Simulation summary

Experimentally, SiO2 (P3221) has a highest zone-centre phonon of 1157 cm⁻¹ (1.5 K, infrared reflectivity fit). r²SCAN gives alpha-quartz SiO2 in P3221, #154 a maximum zone-center phonon frequency without the nonanalytic correction of 1164 1/cm, a fraction of the full-spectrum IR intensity in the strongest line between 770 and 1250 cm⁻¹ of 47 %, a maximum IR mode intensity (770–1250 cm⁻¹) of 1153 km/mol per formula unit, a ΣI_IR/V (770–1250 cm⁻¹) of 51.02 km/mol per Å³ and a strongest IR peak position (770–1250 cm⁻¹) of 1072 1/cm.
r²SCAN predicts that the (0001) face of NaGa3SnP4 in P3m1, #156 (remark: may be polar) has a specific surface energy of 0.6 J/m².
r²SCAN gives Li6Y2Mg11 in R-3m, #166 a volume per atom of 23 Å³/atom.
DD-r2SCANH with spin-orbit coupling predicts that Ga3WMo3Se11 in P321, #150 has a theoretical band gap of 1.7 eV.
r²SCAN gives the (11-22) face of SrHgZn4 in P-6m2, #187 a specific surface energy of 0.8 J/m².
DD-RSH-CAM with spin-orbit coupling predicts that ordered In0.5Al0.5Sb in I-42d, #122 has a theoretical band gap of 1.2 eV.
HSE predicts that CuHgCdInS4 in I-4, #82 has a theoretical E_g^dir of 1.10 eV.
r²SCAN predicts that Ni2(PO4)F in P21/c has a density of 4.13 g/cm^3, an energy above the lowest-energy combination of other phases of 21 meV/atom and a cohesion energy of 5.07 eV per atom.
r²SCAN predicts that NaBeP in P4/nmm, #129 has a volume per atom of 16 Å³/atom.
r²SCAN gives NdBiHf2O7 in Cc, #9 (temperature: 300) a four-phonon contribution to the total scattering rate of heat-carrying phonons at 300 K (BTE, r2SCAN) of 19.7 % and a mean free path above which phonons carry half of the heat at 300 K (Boltzmann transport, r²SCAN) of 12.3 nm.
PBEsol, with HSE06's band energies gives Cu2AuTaTe4 in P-42m, #111 (carriers: holes) a percentage of hole resistivity due to acoustic phonon scattering (rounded to the nearest 5%) of 15 % and a valence-band DOS mass m*_DOS based on HSE06 band energies of 0.35 m0.
r2SCAN+rVV10 gives the (3 1 0) face of Y3Te4 in Pm-3m, #221 a specific surface energy of 0.7 J/m².
r²SCAN gives LiTiB4 in P6/mmm, #191 a volume per atom of 9 Å³/atom.
DFT-LDA predicts that Ir3Ge2Te in P21/c, #14 has a formation enthalpy of -0.2 eV per atom.
vdW-DF-cx gives SbSe in P-3m1, #164 a volume per atom of 27 Å³/atom.
HSE gives CuCrTiS4 in P4122 a theoretical band gap of 0.6 eV.
r²SCAN predicts that K5Te in Pmmn, #59 (remark: the magnetic order is undecided) has a largest atom-resolved magnetic moment of 0.03 μB, a spontaneous magnetization of 0.01 T and an absolute DOS spin polarization at E_F of 5 %.
r2SCAN+rVV10 predicts that LaMg2Sb2 in P-3m1 has a magnetization M of 0.0 μB per atom.
AMSET without the carriers' screening of phonons (r2SCAN's bands fitted to HSE06's, with spin-orbit coupling) gives alpha-SnO in P4/nmm, #129 (temperature: 900, bands: hse06, carriers: electrons, doping: 19) an n-type Seebeck coefficient S (10¹⁹ cm⁻³, 900 K, AMSET) of -327 μV K⁻¹, a peak n-type thermoelectric power factor S²σ at 900 K from AMSET of 9.6 μW/(cm K²), an AMSET-calculated best-axis power factor (PF) at 900 K, maximized over electron concentration of 11.4 μW/(cm K²), a thermoelectric power factor (PF) anisotropy ratio, best/worst axis, with electron doping optimised for the best axis (AMSET, T = 900 K) of 1.8 and a zT_max (n-type, 900 K, assumed κ_lat) of 0.49.
Experimentally, CsPO3 (P21/c) has a formation enthalpy of -1241 kJ/mol (298.15 K, National Bureau of Standards evaluation). r²SCAN predicts that CsPO3 in P-421c, #114 has a formation enthalpy of -2.4 eV per atom.
r²SCAN gives Si13As9 in P2/m a density of 3.02 g/cm^3, an energy above the lowest-energy combination of other phases of 29 meV/atom and a cohesion energy of 4.01 eV per atom.
r2SCAN+rVV10 predicts that BiGeTe2 in R-3m has a magnetization M of 0.0 μB per atom.
an independent-particle absorption spectrum (r2SCAN, shifted to G0W0's gap) gives Sn13O24 in P42/m (gap: G0W0, wavelength: 589, thickness: 500) a theoretical absorption onset relative to the band gap of 1.76 eV, a 589 nm refractive index of 2.14 and a birefringence (λ = 589 nm) of 0.183.
r²SCAN gives Y4C5 in Pbam, #55 a density of 4.77 g/cm^3, an energy above the lowest-energy combination of other phases of 0 meV/atom, a cohesion energy of 6.53 eV per atom and a total density of states (TDOS) at E_F of 0.35 per eV per atom.
r²SCAN predicts that SnMo2O8 in P213, #198 has an elastic shear modulus of 33 GPa and an elastic modulus (E) of 89 GPa.
r²SCAN predicts that MgCu6Ga6 in Immm has a density of 7.48 g/cm^3, an energy above the lowest-energy combination of other phases of 25 meV/atom, a cohesion energy of 3.37 eV per atom and a total density of states (TDOS) at E_F of 0.29 per eV per atom.
r2SCAN+rVV10 gives Sr4ONH2 in R-3m an elastic shear modulus of 11 GPa and an elastic modulus (E) of 30 GPa.
G0W0 with the Bethe-Salpeter equation (from r2SCAN) gives cubic ZrOS an energy of the lowest-lying direct excitonic state at the G₀W₀+BSE level of 4.15 eV and a theoretical electron–hole binding energy counted in the optical gap E_opt of 0.34 eV.
r2SCAN+U gives AlCrO3 in R3c, #161 a bulk elastic modulus of 242 GPa.
r²SCAN predicts that MgGa2SiP4 in I-42m, #121 (temperature: 300) has a κ_L,c(300 K) from DFT (r2SCAN) + phonon BTE of 27.34 W m⁻¹ K⁻¹.
HSE06 with spin-orbit coupling where it matters, at 300 K gives ZnRe2O8 in P-3m1, #164 a hole density-of-states effective mass (HSE06) of 9.97 m0.
G0W0@r2SCAN gives CdIn2TiO6 in R3, #146 an onset energy of fast electron-initiated impact ionization (G0W0) of 8 eV, a theoretical E_g (G0W0, as used in the ionization rates) of 3.93 eV, a G0W0 onset energy for rapid impact ionization by hot holes of 6.3 eV and a G0W0 electron lifetime at 15 eV above the CBM of 1.06 fs.